Calculated properties

crystal; space group; system; lab value; method; remark; calculated band gap E_g [eV]
sigma-dinickel diphosphate; -; -; -; PBE; not the ground state; 1.18
MgO3Zn2; P-3m1; at 9 GPa; MgO3Zn2 (alloy, P63mc): band gap = 3.99 eV (film, optical transmission); HSEsol; -; 3.72
ordered Cd0.25Zn0.75O; P3m1; -; Cd0.25Zn0.75O (alloy, P63mc): band gap = 2.46 eV (film, near-band-edge luminescence); r2SCAN+D3(BJ); -; 0.57
Ge3SiO8; R-3; -; -; GW (G₀W₀@PBE); -; 3.15
ordered AlTe0.5Se0.5; R3m; -; -; GW (G₀W₀@PBE); -; 1.73
Nb2O5; I4/mmm; at 7.5 GPa; Nb2O5 (phase not stated) at ambient pressure: band gap = 3.48 eV; HSE06@PBE; -; 3.05
Ba3ZrSn2O9; P4/mmm; +1% uniaxial strain along [001], other dimensions held; -; HSE06@PBE; -; 2.95
ordered AlSe0.75S0.25; P3m1; +1.5% biaxial strain in the (0001) plane; -; PBE+D3(BJ); -; 1.14
Co2Pd; Cmcm; spins ferromagnetic; -; r2SCAN+rVV10; -; 0.00
AsGaLuP; Pmm2; -; -; HSE06; -; 0.93
BaPbZr2O6; P4/mmm; +0.5% biaxial strain in the (001) plane; -; HSE06@PBE; -; 4.65
Al2NP; R3m; Pm order with 50% unlike pairs; -; PBE0; -; 0.96
Hf2ZrTiO8; I-4; -; -; r2SCAN+D3(BJ); -; 3.90
O8Si3Zr; P2/m; -; -; HSE06@PBE; -; 3.27
C3Ge2Si3; Cmm2; +1.5% biaxial strain in the (001) plane; -; PBEsol; doubtful: the gap is so narrow that the bands may be crossed or inverted; 0.11
Zr2N2O; C2/m; -; -; PBE; -; 1.74